Calculated properties

r²SCAN gives θ-TaN (ε = +4.5% along [0001], all other strain components zero) a ⟨d$_{NN}$⟩ of 2.268 Å, a shortest Ta–neighbor distance in the first coordination shell of 2.268 Å and a distance from tantalum to the furthest atom in its first coordination sphere of 2.268 Å.
PBEsol predicts that c-BP (under uniaxial strain of +0.8% in the [001] direction) has a calculated density of 2.989 g/cm3, a ⟨d$_{NN}$⟩ of 1.961 Å, a shortest P–neighbor distance in the first coordination shell of 1.961 Å, a distance from phosphorus to the furthest atom in its first coordination sphere of 1.961 Å and an average transverse strain of -0.147 %. As measured, unstrained BP (cubic, F-43m) has a density of 2.97 g/cm³.
PBEsol predicts that rocksalt YN (No. 225) has a V/N of 14 Å³/atom. When it is measured, the volume is 14.50 Å³/atom (diffraction).
PBEsol gives MgO (magnesium oxide) (No. 225) a κ$_l$,avg (300 K) of 54.87 W/m-K and an average κ$_L$ at 300 K (isotopically pure) of 62.60 W/m-K. Measurements on it find a thermal conductivity of 40 W/(m K) (ceramic, 298 K, approximate typical value, dense, fine-grained).
vdW-DF2 gives L12 AuCu$_3$ a V/N of 15 Å³/atom. Experimentally, AuCu3 (Pm-3m) has a volume of 13.08 Å³/atom (diffraction).
PBEsol predicts that antifluorite Na$_2$Se has a V/N of 26 Å³/atom. Measurements on Na2Se (Fm-3m) find a volume of 26.31 Å³/atom (diffraction).
vdW-DF-cx gives intermetallic AuIn$_2$Sn (No. 187) a density of electronic states g(E) within roughly 0.2 eV on either side of the Fermi level of 0.405 states/eV per atom.
r²SCAN gives rhombohedral Sb (No. 166) (-2% equibiaxial strain in (0001)) (remark: doubtful: the k-mesh, or the interpolation on it, may be too coarse) a density of electronic states g(E) within roughly 0.2 eV on either side of the Fermi level of 0.129 states/eV per atom.
PBE+SOC predicts that Cu4Br3Cl (P-43m) (remark: doubtful: it includes the strain energy of another functional's geometry) has a formation energy of -0.4 eV per atom.
PBE0@PBE predicts that NaTlO$_2$ (sodium thallium oxide) (No. 166) has a calculated band-gap energy of 2.4 eV.
PET-MAD-S 1.6+D3(BJ) (machine-learned potential) predicts that B3N2As (I-4m2) (-3% uniaxial strain along [100]) has a V/N of 8 Å³/atom.
PBEsol predicts that wurtzite AlN (P63mc) (at 8 GPa) has a V/N of 10 Å³/atom. Measurements on AlN (P63mc) at ambient pressure find a volume of 10.43 Å³/atom (diffraction).
r²SCAN gives intermetallic AgAl$_6$ (No. 148) a lowest q = 0 optical phonon frequency ν$_{opt}$ (minus sign if imaginary) of 106.6 1/cm.
PBEsol gives BaZnSbF (P4/nmm) a calculated density of 6.123 g/cm3, a ⟨d$_{NN}$⟩ of 2.684 Å, an a-axis lattice constant of 4.403 Å, a length of lattice vector c of 9.611 Å and an average Ba-site bond length (4 nearest neighbors) of 2.640 Å. Experimentally, it has a = 4.438 Å (powder).
PBEsol predicts that nickeline (NiAs) (P63/mmc) (+1% biaxial strain in the (0001) plane) has a relative change in the (0001) interplanar spacing of -0.903 %.
PBE+D3 gives bct In a ρλ figure of merit for basal-plane transport of 7.002 10⁻¹⁶ Ω m² and a ρλ along the c-axis of 7.765 10⁻¹⁶ Ω m².
SevenNet-0 (machine-learned potential) gives CsCl-type RuSi a V/N of 13 Å³/atom.
GW (G0W0@PBE) gives 2H-SnS2 (P-3m1) (-1% biaxial strain in the (0001) plane) a calculated min. direct gap of 2.598 eV. Experiment gives unstrained SnS2 (CdI2 type, P-3m1) a smallest direct gap of 2.88 eV (single crystal, forbidden direct transitions, optical absorption).
r2SCAN+rVV10 gives As1 B2 N1 (No. 115) (-1% equibiaxial strain in (001)) a V/N of 9 Å³/atom.
r2SCAN+D3(BJ) predicts that S1 Se1 Zn2 (No. 115) has a V/N of 21 Å³/atom.
PBEsol predicts that chalcopyrite LiInTe$_2$ has a shear modulus (VRH average) of 10.33 GPa, a polycrystalline Young's modulus (Hill) of 27.37 GPa, an elastic stiffness c11 of 33.36 GPa, an elastic stiffness c12 of 19.94 GPa, an elastic stiffness c13 of 22.85 GPa and an elastic stiffness c33 of 38.34 GPa.
PBEsol predicts that As1 P1 Sc2 (No. 123) has a calculated density of 4.291 g/cm3, a ⟨d$_{NN}$⟩ of 2.666 Å, a mean nearest-neighbour (NN) distance of arsenic for a coordination number of 6 of 2.666 Å and a mean nearest-neighbour (NN) distance of phosphorus for a coordination number of 6 of 2.666 Å.
PBE+D3 gives LiInO2 (I41/amd) (+2% biaxial strain in the (001) plane) an energy relative to the unstrained structure of 5.321 meV per atom and a half-trace of the in-plane stress tensor (compression negative) of 3.758 GPa.
WC predicts that Mg$_2$Si (magnesium silicide) (No. 225) (under uniaxial strain of +1.6% in the [111] direction) has an energy relative to the unstrained structure of 1.757 meV per atom and a uniaxial tensile stress (negative in compression) of 1.657 GPa.